Computed values

C2H2N2S2 in Pbca, orthorhombic, P = 3 GPa / evGW0@r2SCAN (remark: doubtful: the cells may differ in a second way, such as a distortion that only some of them made, so their differences needn't come from the stated change) / calculated smallest direct gap: 4.937 eV
MAX-phase Zr2InN, biaxially strained by +0.8% in the (0001) plane / HISS / calculated band gap: 0.00 eV
CoNi3Al4 in P4/mmm, tetragonal / hybrid DFT (HSE06) / formation energy: -0.70 eV/atom
LiHfNO in Pmmn, orthorhombic / hybrid DFT (HSE06) / calculated smallest direct gap: 3.163 eV
Cu3NbS4 in I-42m / DFT (r2SCAN) / shear modulus (Hill average): 20.77 GPa / Young's modulus (Hill average): 57.63 GPa / elastic constant C11: 105.4 GPa / elastic constant C12: 75.27 GPa / elastic constant C13: 75.10 GPa
Ca2BiSbO6 in C2/m, monoclinic / SevenNet-l3i5 (machine-learned potential) / lowest optical phonon at the zone centre (negative if imaginary): 60.81 cm⁻¹
BaAg2VTeS2Se in P1, triclinic / DFT (LDA) / density of states within about 0.2 eV of the Fermi level: 0.430 states/eV per atom / spin polarisation near the Fermi level: 99.42 % / largest spin moment on one atom: 1.074 μB
In7Te10 in R32, rhombohedral, P = 6 GPa / DFT (r2SCAN) / lattice constant a: 14.20 Å / lattice constant c: 18.32 Å / density: 6.477 g/cm³ / mean distance to the nearest neighbour: 2.726 Å / shortest distance from Te to its first shell of neighbours: 2.691 Å / longest distance from Te to its first shell of neighbours: 2.820 Å; vs experiment: In7Te10 (R32) at ambient pressure: a = 14.873, c = 18.91 Å (diffraction)
Sr2InBi5 in Cmmm, orthorhombic / HSE03 / volume: 31.4 Å³/atom
cubic perovskite cesium lead bromide, uniaxial strain ∥ [110]: -0.5% / DFT (r2SCAN) / mean electron effective mass: 0.23 m_e
zinc blende gallium nitride, uniaxial strain ∥ [110]: -1.6% / DFT-PBEsol / mean electron effective mass: 0.16 m_e; vs experiment: unstrained GaN (zincblende, F-43m): electron mass 0.15 m_e (band edge)
Sn4Si7C in Pm / DFT (r2SCAN) / lattice constant a: 6.970 Å / lattice constant b: 3.976 Å / lattice constant c: 9.701 Å / density: 4.222 g/cm³ / mean distance to the nearest neighbour: 2.320 Å / β of the conventional cell: 90.62 °
fcc copper / DFT (LDA) / volume: 11.0 Å³/atom; vs experiment: volume 11.81 Å³/atom (diffraction)
Y4Sb3Bi in Cmmm, orthorhombic / optB86b-vdW / density of states within about 0.2 eV of the Fermi level: 0.138 states/eV per atom
Pb2ZrSnO6 in Pm, monoclinic / SevenNet-l3i5 (machine-learned potential) (remark: without LO-TO splitting) / highest zone-center phonon frequency: 660 cm-1
Mg3Zn3S5Se in P1, triclinic, uniaxial strain ∥ [100]: -1.2% / hybrid DFT (HSE06) / calculated band gap: 3.69 eV